Simulation summary

crystal	space group	case	functional	volume [Å³/atom]	experiment
InScN$_2$	P3m1, trigonal	-	PET-OMat-S (machine-learned potential)	15.3	-
TiSiN	I$\bar{4}$m2, tetragonal	-	PET-OMAD-S (machine-learned potential)	11.0	-
w-AlN	-	+2.4% biaxial strain parallel to (0001)	PBEsol	10.9	unstrained AlN (P63mc): volume = 10.43 Å³/atom (diffraction)
VNbCN	P3m1, trigonal	-	PET-MAD-S 1.6 (machine-learned potential)	9.9	-
LuBSe$_3$	R$\bar{3}$c, rhombohedral	-	PET-OMAD-S (machine-learned potential)	23.7	-
zinc-blende ZnS	F$\bar{4}$3m, cubic	external pressure of 1.5 GPa	Stillinger-Weber (force field)	19.4	ZnS (F-43m) at ambient pressure: volume = 19.78 Å³/atom (diffraction)
B2AsSb	P-4m2	-	LAK	16.4	-
ZnAl2O4 spinel	Fd-3m	at 12 GPa	PET-OMat-S (machine-learned potential)	9.2	ZnAl2O4 (Fd-3m) at ambient pressure: volume = 9.46 Å³/atom (diffraction)